Computed values

tetragonal Nb₅Zr₂ (space group I4/mmm, No. 139) by isotropic Eliashberg theory in PBEsol → superconducting T_c within the isotropic approximation to Eliashberg theory 14.5 K
rhombohedral CdCs₂O₆Se₂ (space group R3̄m, No. 166) by HSE06 hybrid DFT → high-frequency dielectric constant ε_∞ 2.98, lowest optical phonon frequency at Γ 59 cm-1, highest Γ-point phonon frequency including LO–TO splitting 832 cm-1
monoclinic NaSH·H₂O (space group Cc, No. 9) by r2SCAN meta-GGA → high-frequency dielectric constant ε_∞ 2.42, lowest optical phonon frequency at Γ 74 cm-1, highest Γ-point phonon frequency including LO–TO splitting 3363 cm-1, mean wavenumber of the polar vibrational modes 123 cm-1
tetragonal O₂Se (space group P4₂/mbc, No. 135) by r2SCAN meta-GGA → D_calc 4.05 g cm⁻³, energy relative to competing phases -206 meV per atom, crystal binding energy relative to isolated atoms 3.44 eV atom⁻¹; vs experiment: density 4.161 g/cm³ (selenolite, tetragonal, 299 K, X-ray diffraction)
monoclinic Cl₆HgZn₂ (space group C2, No. 5) by r²SCAN+rVV10 → net spin moment 0.0 μB per atom
Rh2ZnAl (space group Fm-3m) by r2SCAN meta-GGA → cell volume per atom 13 A^3/atom
PbSn(OH)4 (space group C2) by r²SCAN+rVV10 → net spin moment 0.0 μB per atom
KCuS (space group Pnma) by DD-r²SCANH with spin-orbit coupling → calculated electronic band gap 4.1 eV
monoclinic BiNbO₄ (space group Cc, No. 9) by HSE06 hybrid DFT → calculated electronic band gap 4.2 eV; vs experiment: BiNbO4 (phase not stated): band gap 2.6 eV
cubic Pd₃Sr (space group Pm3̄m, No. 221) by r²SCAN, for the best-conducting or the mean polarisation (remark: above a zero of ε1 at 0.87 eV that is too damped to count) → E_pl of the lowest plasmon mode (best-conducting or average polarization) 8.19 eV
orthorhombic F₂H₂O₂Si (space group Pbca, No. 61) by r²SCAN+rVV10 → calculated electronic band gap 7.0 eV
hexagonal CaHgPb (space group P6₃mc, No. 186) by r²SCAN, for the best-conducting or the mean polarisation (remark: above a zero of ε1 at 0.40 eV that is too damped to count) → E_pl of the lowest plasmon mode (best-conducting or average polarization) 10.03 eV
cubic B₆Th (space group Pm3̄m, No. 221) by r2SCAN meta-GGA → resistivity ρ at 300 K 7 μΩ-cm
hexagonal Hf₂PS (space group P6̄m2, No. 187) by GGA-PBEsol → D_calc 10.10 g cm⁻³, DOS(E_F) 0.78 per eV per atom
rhombohedral GeOs₄Si₃ (space group R3, No. 146) by r2SCAN meta-GGA → E_form -0.2 eV atom⁻¹
trigonal KP₂Pt₂Sr (space group P3̄m1, No. 164) by r²SCAN+rVV10, from the optical spectrum → intraband plasma energy ħω_p 5.66 eV
monoclinic Br₃CrCs (space group C2/c, No. 15) by r²SCAN+rVV10 (remark: or more) → heaviest principal electron mass 50 m₀
orthorhombic Br₃Li₅O (space group Immm, No. 71) by r2SCAN meta-GGA → net spin moment 0.0 μB per atom
trigonal Ba₁₁F₂₁Sb₃Te₅ (space group P3m1, No. 156) by HSE06+D3 → calculated smallest valence-to-conduction band separation at the same k-point 0.94 eV, D_calc 5.48 g cm⁻³, energy relative to competing phases 37 meV per atom
orthorhombic AgSeTl (space group Pnma, No. 62) by HSE06 hybrid DFT → net spin moment 0.0 μB per atom
rhombohedral B₂HfInTi₂ (space group R3m, No. 160) by GGA-PBE → cell volume per atom 15 A^3/atom
hexagonal Sb₂Se₃ (space group P6₃mc, No. 186) by r²SCAN+rVV10 → cell volume per atom 36 A^3/atom; vs experiment: Sb2Se3 (Pnma): volume 26.92 Å³/atom (diffraction)
Fr2LiVO4 (space group Cmc21) by HSE06 hybrid DFT → calculated electronic band gap 5.6 eV
monoclinic P₂RbS₆Sb (space group P2₁, No. 4) by r²SCAN+rVV10 → hydrostatic piezoelectric coefficient d_h 15.6 pC/N, minimum principal piezoelectric strain coefficient for a field along the polar axis -31.1 pC/N, maximum shear piezoelectric coefficient 66.8 pC/N, largest squared coupling factor of the thickness-shear mode 4.6 %